Crystal & Symmetry & Case & observed & Theory & Remark & Result \\
\hline
TaWMo4P6 & Pmm2 & biaxially strained by -1.6% in the (010) plane & - & PBEsol & - & electronic density of states near the Fermi level (within about 0.4 eV) 0.386 states/eV per atom; elastic strain energy 9.172 meV atom⁻¹; mean in-plane stress σ∥ (positive = tensile) -6.464 GPa \\
fcc Ni & - & nonmagnetic calculation & - & LDA & doubtful: the average over energy may be far from the value at the Fermi level itself, and can even change the other way & electronic density of states near the Fermi level (within about 0.4 eV) 2.175 states/eV per atom \\
MgTi4O8 & R-3m & +0.5% biaxial strain in the (0001) plane & - & GFN1-xTB (tight binding) & - & electronic density of states near the Fermi level (within about 0.4 eV) 0.643 states/eV per atom; elastic strain energy 0.374 meV atom⁻¹; mean in-plane stress σ∥ (positive = tensile) 1.189 GPa \\
Co3PtSi8 & Cmmm & pressure: 4 GPa & - & PBEsol & - & electronic density of states near the Fermi level (within about 0.4 eV) 0.281 states/eV per atom \\
Zr2Ni2ZnGe & Amm2 & +1% uniaxial strain along [010] & - & PBE & - & electronic density of states near the Fermi level (within about 0.4 eV) 0.979 states/eV per atom; spin polarization around the Fermi energy 8.49 %; largest single-site spin moment (m_max) 0.336 μ_B; elastic strain energy 0.812 meV atom⁻¹; uniaxial stress (+ tensile, − compressive) 1.722 GPa \\
Ta4WVC6 & P3m1 & biaxially strained by -3.6% in the (0001) plane & - & rev-vdW-DF2 & - & electronic density of states near the Fermi level (within about 0.4 eV) 0.359 states/eV per atom; elastic strain energy 54.52 meV atom⁻¹; mean in-plane stress σ∥ (positive = tensile) -24.95 GPa \\
Li8RhO6 & P63cm & - & - & r²SCAN & doubtful: the k-mesh, or the interpolation on it, may be too coarse & electronic density of states near the Fermi level (within about 0.4 eV) 0.064 states/eV per atom \\
Zr2TiSnS8 & P2/m & -0.75% uniaxial deformation along [100] & - & LDA & - & electronic density of states near the Fermi level (within about 0.4 eV) 0.151 states/eV per atom; elastic strain energy 0.421 meV atom⁻¹; uniaxial stress (+ tensile, − compressive) -0.981 GPa \\
δ-MoN & P63mc & - & - & optB88-vdW & - & electronic density of states near the Fermi level (within about 0.4 eV) 0.412 states/eV per atom \\
ZrPt3S6Se2 & P3m1 & - & - & GFN1-xTB (tight binding) & doubtful: it relaxed to a cell whose proportions differ from the given one's by over 8% & electronic density of states near the Fermi level (within about 0.4 eV) 0.407 states/eV per atom \\
Na2KTe3 & P-62m & - & - & PBE & - & electronic density of states near the Fermi level (within about 0.4 eV) 0.422 states/eV per atom \\
Hf2NbN3 & I4/mmm & - & - & r²SCAN & doubtful & electronic density of states near the Fermi level (within about 0.4 eV) 0.348 states/eV per atom \\
CuMnSb & I-4m2 & +3% uniaxial deformation along [110] & unstrained CuMnSb (cubic half-Heusler, F-43m): ordered moment 3.95 μB (for Mn) & BLYP & - & electronic density of states near the Fermi level (within about 0.4 eV) 0.376 states/eV per atom; largest single-site spin moment (m_max) 3.871 μ_B \\
CoWP & Pnma & at 3 GPa & - & r²SCAN & - & electronic density of states near the Fermi level (within about 0.4 eV) 0.548 states/eV per atom \\
MoReS3Se & Pmm2 & +3.6% shear deformation between [001] and [100] & - & optB88-vdW & - & electronic density of states near the Fermi level (within about 0.4 eV) 0.433 states/eV per atom \\
Hf3Zr3Al6C10 & P3m1 & at 5 GPa & - & PBE & - & electronic density of states near the Fermi level (within about 0.4 eV) 0.088 states/eV per atom \\
RuIr2NbO8 & Cmm2 & +0.8% uniaxial deformation along [001] & - & vdW-DF-cx & - & electronic density of states near the Fermi level (within about 0.4 eV) 0.440 states/eV per atom; largest single-site spin moment (m_max) 0.000 μ_B \\
Zr5Bi3P & P63/mcm & - & - & PBE & - & electronic density of states near the Fermi level (within about 0.4 eV) 0.609 states/eV per atom \\
Hf3Ti5N8 & P2/m & biaxially strained by +3% in the (001) plane & - & r²SCAN+rVV10 & - & electronic density of states near the Fermi level (within about 0.4 eV) 0.405 states/eV per atom \\
Ta3AlC2 MAX phase & - & +1% uniaxial deformation along [0001] & - & r²SCAN & - & electronic density of states near the Fermi level (within about 0.4 eV) 0.168 states/eV per atom; elastic strain energy 1.268 meV atom⁻¹; uniaxial stress (+ tensile, − compressive) 3.271 GPa \\
Al4HfZrC5 & R3m & +1.2% biaxial strain in the (0001) plane & - & vdW-DF2 & - & electronic density of states near the Fermi level (within about 0.4 eV) 0.151 states/eV per atom \\
CrMoN2 & P3m1 & - & - & TPSS & - & electronic density of states near the Fermi level (within about 0.4 eV) 0.518 states/eV per atom \\
PdCu7In4 & P-3m1 & +0.5% uniaxial deformation along [11-20] & - & PBEsol & - & electronic density of states near the Fermi level (within about 0.4 eV) 0.232 states/eV per atom; elastic strain energy 0.028 meV atom⁻¹; uniaxial stress (+ tensile, − compressive) 0.220 GPa \\
W3NbS8 & P-6m2 & - & - & GFN1-xTB (tight binding) & - & electronic density of states near the Fermi level (within about 0.4 eV) 0.257 states/eV per atom; shear modulus (VRH average) 27.75 GPa; VRH Young's modulus 72.20 GPa; second-order elastic constant C11 179.8 GPa; second-order elastic constant C12 40.66 GPa; second-order elastic constant C13 14.79 GPa \\
WZr7N8 & P-3m1 & - & - & PBE & - & electronic density of states near the Fermi level (within about 0.4 eV) 0.448 states/eV per atom \\
Cu2CoSiS4 & I-42m & +1.6% biaxial strain in the (001) plane & - & PBEsol & - & electronic density of states near the Fermi level (within about 0.4 eV) 0.435 states/eV per atom; largest single-site spin moment (m_max) 1.911 μ_B; elastic strain energy 2.616 meV atom⁻¹ \\
GaB5N4As2 & Amm2 & lattice parameters set to GaB5N4P2 values & - & LDA & - & electronic density of states near the Fermi level (within about 0.4 eV) 0.078 states/eV per atom \\
Cd2SbBr & P3m1 & at 4 GPa & - & LDA & - & electronic density of states near the Fermi level (within about 0.4 eV) 0.209 states/eV per atom \\
AuSbAsCl & P3m1 & at 2 GPa & - & LDA & - & electronic density of states near the Fermi level (within about 0.4 eV) 0.463 states/eV per atom \\
ZrMo3Te8 & Pm & at 2 GPa & - & r²SCAN & - & electronic density of states near the Fermi level (within about 0.4 eV) 0.439 states/eV per atom \\
HfZr2Ti3N6 & P3m1 & - & - & LDA & - & electronic density of states near the Fermi level (within about 0.4 eV) 0.380 states/eV per atom \\
cubic CuRh2O4 & - & biaxially strained by +1% in the (001) plane & - & PBEsol & doubtful & electronic density of states near the Fermi level (within about 0.4 eV) 0.647 states/eV per atom; spin polarization around the Fermi energy -25.64 % \\